1. orthorhombic Mg₃PoSe₂ (Cmc2₁): r2SCAN+rVV10 magnetization M 0.0 μB per atom
2. monoclinic thallium lanthanum fluoride (TlLaF₆) (P2₁/m): r²SCAN magnetization M 0.0 μB per atom
3. monoclinic AlSbO₄ (P2/c): diffusion Monte Carlo on cohesion (with LDA's fixed nodes, against r2SCAN) diffusion Monte Carlo correction to the cohesive energy 0.09 eV/atom
4. monoclinic copper nickel oxide (Cu₂NiO₃) (C2/m): r2SCAN+U formation energy -0.9 eV/atom
5. orthorhombic cesium cobalt oxide (CsCoO₂) (Fmmm): r2SCAN+U site magnetic moment (max.) 2.69 μB, magnetisation μ0M 0.00 T, energy of the lowest non-ferromagnetic order relative to the ferromagnetic state -249 meV per magnetic atom; vs observed: CsCoO2 (Cmce): ordered moment = 2.628 μB (for Co, 300 K, neutron powder diffraction)
6. monoclinic chromium fluoride (Cr₃F₇) (C2/m): r2SCAN+U average volume per atom 13 Å³/atom
7. wurtz-kesterite ZnLi₂GeSe₄: HSEsol theoretical electronic band gap 2.9 eV; vs observed: band gap = 2.5 eV (powder, diffuse reflectance)
8. orthorhombic lithium iron fluoride (LiFe₂F₆) (Cmmm): r2SCAN+U site magnetic moment (max.) 4.08 μB, magnetisation μ0M 0.46 T, energy of the lowest non-ferromagnetic order relative to the ferromagnetic state -41 meV per magnetic atom
9. orthorhombic intermetallic Ba₃HgSn₂ (Pmn2₁): HSE theoretical min. direct gap 0.51 eV
10. tetragonal lanthanum magnesium hydride (La₂MgH₂) (I4/mmm): r2SCAN+D3 formation energy -0.5 eV/atom
11. monoclinic lead niobium sulfide (PbNbS₃) (P2): r²SCAN mass density 5.51 g/cm³, energy above the convex hull of competing phases 33 meV atom⁻¹, cohesive energy of the solid 4.59 eV/atom, N(EF) 0.35 per eV per atom
12. cubic sodium zinc fluoride (Na₂ZnF₄) (Fd3̄m): HSE theoretical min. direct gap 7.23 eV
13. niccolite (NiAs): r2SCAN+rVV10 formation energy -0.3 eV/atom; vs observed: formation enthalpy = -72 kJ/mol (hexagonal, 298 K)
14. orthorhombic intermetallic YNiGa₂ (Cmcm): r²SCAN magnetization M 0.0 μB per atom
15. tetragonal intermetallic YAu₉ (P4/m): r²SCAN modulus of rigidity 18 GPa, modulus of elasticity in tension 51 GPa
16. tetragonal barium manganese nickel phosphide (Ba₃Mn₄Ni₂P₆) (I4/mmm): r²SCAN magnetization M 0.0 μB per atom
17. rhombohedral lithium osmium vanadium oxide (Li₂OsVO₆) (R3): r2SCAN+U magnetization M 0.0 μB per atom
18. orthorhombic technetium nickel silicide (TcNiSi) (Pnma): r²SCAN energy above the convex hull of competing phases 35 meV atom⁻¹, N(EF) 0.60 per eV per atom
19. CaLu2HfO4F4 (I-4): r²SCAN mass density 7.85 g/cm³, cohesive energy of the solid 6.65 eV/atom
20. rhombohedral gallium tantalum fluoride (GaTaF₆) (R3̄): r2SCAN+U formation energy -3.1 eV/atom
21. tetragonal gadolinium chromium germanide (GdCr₂Ge₂) (I4/mmm): r²SCAN mass density 7.37 g/cm³, cohesive energy of the solid 4.25 eV/atom, N(EF) 0.41 per eV per atom
22. tetragonal rubidium lanthanum iridium oxide (Rb₃La₂Ir₂O₁₂) (P4̄m2): r²SCAN average volume per atom 16 Å³/atom
23. hexagonal potassium strontium phosphide (KSrP) (P6₃/mmc): r²SCAN magnetization M 0.0 μB per atom
24. trigonal potassium iron molybdenum oxide (KFeMo₂O₈) (P3̄m1): PBEsol+DMFT at 600 K magnetic-ion share of the DOS at whichever edge of that gap has the smaller share 3 %